First-principles data

crystal; space group; theory; volume per atom [Å3/atom]; measured
tetragonal TlS; #140; r²SCAN+rVV10; 26; volume = 25.76 Å³/atom (diffraction)
K4CdSb2; #166; r²SCAN+rVV10; 44; -